Crystal, Space group, Case, Functional, Remark, Result, experiment
In2SnGeTe4, P2/m, "Sb substituting for Ge, 1 in 4", SCAN+rVV10, doubtful: it includes the strain energy of another functional's geometry, energy of substitution -0.06 eV, -
Ag5In2Sn2, "P-1, #2", "(010) face, 20.3 Å film", DFT-r2SCAN, -, DOS within ~0.2 eV of E_F 0.326 states/eV per atom, -
PtSn2V2Se10, "Cm, #8", -, DFT (LDA), -, computed VBM–CBM gap 0.00 eV, -
YZr5N6, "C2/m, #12", "(010) face, 14.6 Å film", MS-PBEl, -, DOS within ~0.2 eV of E_F 0.309 states/eV per atom, -
MgC2, "P42/mnm, #136", -, DFT-HSE06, -, a 3.926 Å; lattice constant c 4.943 Å; density 2.107 g/cc; average nearest-neighbor distance 1.547 Å; average distance from Mg to its 2 nearest neighbors 2.154 Å, "a = 3.934, c = 5.021 Å (powder, diffraction), density = 2.07 g/cm³ (tetragonal)"
Ba3Pt4Sn4, "I-43m, #217", "antimony atom occupying a tin lattice site (Sb(Sn)), 25% Sb", HISS, -, DOS within ~0.4 eV of E_F 0.413 states/eV per atom, -
YNi2Al2, "I4/mmm, #139", -, DFT-PBEsol, -, volume 16.0 Å³/atom, -
Nb3TeI7, "P3m1, #156", "freestanding sheet, 3 layers", HSE12s, doubtful: the gap is so narrow that the bands may be crossed or inverted, computed direct band gap 0.085 eV, -